Computed values

| crystal | space group | theory | remark | formation energy [eV/atom] | experiment |
|---|---|---|---|---|---|
| ordered Ge$_{0.5}$Si$_{0.5}$O$_2$ | P2$_1$ | DFT (LDA) | doubtful: it includes the strain energy of another functional's geometry | -2.42 | - |
| TiSiC$_2$ | P-4m2 | SevenNet-0 (machine-learned potential) | - | -0.21 | - |
| K$_2$CuF$_4$ | Fmmm | DFT-PBEsol | not the ground state | -2.25 | - |
| NaAuO | P4/mmm | DFT-PBE | - | -0.66 | - |
| InB$_2$N$_3$ | P3m1 | DFT-PBEsol | - | -0.18 | - |
| CoRuSi2Ge2 | R-3m | DFT-PBEsol | - | -0.27 | - |
| ordered In$_{0.8}$Al$_{0.2}$Sb | R3m | LAK | - | -0.30 | - |
| LaFeO$_3$ | R3m | DFT-PBE | - | -2.36 | LaFeO3 (Pnma): formation enthalpy -1374 kJ/mol (298 K) |
| MgSn$_3$O$_4$ | I4mm | rev-vdW-DF2 | - | -1.69 | - |
| KCrAs$_2$O$_7$ | C2 | DFT-PBEsol | - | -1.53 | - |
| ZrSi2O6 | C222 | RPBE | - | -2.71 | - |
| Hf$_2$ZrTiS$_8$ | I-42m | rSCAN | doubtful: it includes the strain energy of another functional's geometry | -1.50 | - |
| Pb$_4$S$_2$SeTe | Pm | r2SCAN+rVV10 | - | -0.60 | - |
| ordered In$_{0.25}$Ga$_{0.75}$S | P3m1 | PBEsol+D3(BJ) | doubtful: it includes the strain energy of another functional's geometry | -0.68 | - |
| PbBi$_2$Te$_4$ | I-4m2 | PET-OMAD-S (machine-learned potential) | - | -0.14 | PbBi2Te4 (R-3m): formation enthalpy -150 kJ/mol |
| Au$_4$InSb | F-43m | rSCAN | doubtful: it includes the strain energy of another functional's geometry | 0.04 | - |